Calculated properties

silver iron fluoride (Ag3FeF8) in P1, (100) surface, Ag termination above F, from the bulk band edges
functional: DFT-HSE06
ionization potential (IP): 8.17 eV

cubic SrTiO3(100) surface, TiO2 termination above SrO, from the bulk band edges
functional: DFT-r2SCAN
ionization potential (IP): 6.52 eV
observed: SrTiO3 (cubic perovskite, Pm-3m): ionisation energy = 7.5 eV ((001) face, photoelectron spectroscopy)

Nd2Te3 in Pnma, (101) surface, ending in Te over Te and Te, from the bulk band edges
functional: DFT-HSE06
remark: 4f levels left out
ionization potential (IP): 5.54 eV

thallium chromium oxide (TlCrO3) in Pnma, (100) surface, 2 O termination above TlO, from the bulk band edges
functional: r2SCAN+U
ionization potential (IP): 5.90 eV

PF5(100) surface in I4/m, half a layer of F termination above F, from the bulk band edges
functional: DFT-HSE06
ionization potential (IP): 11.81 eV

WTeO6(10-11) surface in R-3, half a layer of Te termination above O, from the bulk band edges
functional: DFT-r2SCAN
ionization potential (IP): 7.26 eV

cesium aluminum oxide (Cs3AlO3) in P2_1/c, (110) surface, Cs (out of CsO) termination above O, Cs (out of CsO), O, Cs, Al and 2 O, from the bulk band edges
functional: DFT-r2SCAN
ionization potential (IP): 2.21 eV

ScPS4(010) surface in P-1, S termination above S and P, from the bulk band edges
functional: DFT-HSE06
ionization potential (IP): 7.18 eV